Simulation summary

- trigonal C9FSi9 (P-3m1, No. 164): r²SCAN+rVV10 computed bandgap 2.04 eV
- orthorhombic CaO4Rb2Si (Pca21, No. 29): DFT-HSE06 computed bandgap 5.21 eV
- rhombohedral Ba3Mo2N2O6 (R-3m, No. 166): DD-r²SCANH with spin-orbit coupling computed bandgap 5.37 eV
- cubic S3SbSc3 (I4132, No. 214): DFT-r2SCAN computed bandgap 0.12 eV
- Ag2GeS3 (Cc): HSEsol computed bandgap 2.02 eV [expt.: Ag2GeS3 (Cmc21): band gap = 1.98 eV (optical absorption edge)]
- monoclinic Ca7CdSb16Zn16 (C2/m, No. 12): HSEsol computed bandgap 0.00 eV
- rhombohedral AsKNi2O7Ti (R-3, No. 148): r²SCAN+U computed bandgap 3.25 eV
- monoclinic Ag8Al5F28K2Mn (P2, No. 3): DFT-HSE06 computed bandgap 3.20 eV
- rhombohedral N8Sc4WZr3 (R-3m, No. 166): DFT-PBEsol computed bandgap 0.00 eV
- tetragonal ordered Mg0.5Zn0.5Se (P-4m2, No. 115): DFT-HSE06 computed bandgap 2.79 eV
- CuBe4BTe6 (C222): HSE06 with spin-orbit coupling computed bandgap 1.78 eV
- orthorhombic CaZrO3 (Pnma): DFT-HSE06 computed bandgap 5.64 eV
- cubic boron phosphide: DFT-HSE06 computed bandgap 1.96 eV [expt.: band gap = 2.0 eV (298 K)]
- TlBiO3 (Pca21): r²SCAN+rVV10 computed bandgap 1.11 eV
- monoclinic Ba2CeO6Pb (P21/c, No. 14): DFT-HSE06 computed bandgap 3.70 eV
- hexagonal indium monotelluride (InTe) (P63/mmc, No. 194): DFT-r2SCAN computed bandgap 0.88 eV [expt.: InTe (P63/mmc): band gap = 2.1 eV (film, 1 layer, scanning tunnelling spectroscopy)]
- Cs4(SO4)Te (Pmc21): DFT-HSE06 computed bandgap 3.18 eV
- BaCa6Bi2SiO6 (Cmcm): DFT-HSE06 computed bandgap 1.72 eV
- CdTe2 (Pa-3): r²SCAN+rVV10 computed bandgap 0.72 eV [expt.: CdTe2 (Pa-3): band gap = 1.08 eV (film, indirect gap)]
- IrSi2 (P-3m1): DFT-HSE06 computed bandgap 0.00 eV
- Cu3Mg2In3Si4S16 (P-4): DFT-HSE06 computed bandgap 2.82 eV
- Rb6K2Na3InAl4F24 (Cm): DFT-HSE06 computed bandgap 6.27 eV
- rhombohedral AsCdLi3Se (R-3m, No. 166): G0W0 with spin-orbit coupling computed bandgap 1.94 eV
- W2AlB4 (Immm): DFT-r2SCAN computed bandgap 0.00 eV
- SrAs2O6 (P-31m): DFT-HSE06 computed bandgap 5.60 eV
- GaVO4 (C2221): DFT-HSE06 computed bandgap 4.85 eV
- monoclinic C3Nb2Ti2 (C2/m, No. 12): DFT-r2SCAN computed bandgap 0.00 eV
- rhombohedral DySe2Tl (R-3m, No. 166): HSE06+D3 (remark: 4f levels left out) computed bandgap 1.54 eV
- trigonal CuN3W2 (P-3m1, No. 164): DFT-r2SCAN computed bandgap 0.00 eV
- Rb12Zn17GeS24 (C2): DFT-r2SCAN computed bandgap 2.47 eV
- hexagonal Ba10O25V6 (P-6, No. 174): DFT-HSE06 computed bandgap 3.68 eV
- rhombohedral BeCa7F48Nb8 (R3m, No. 160): DFT-r2SCAN computed bandgap 0.07 eV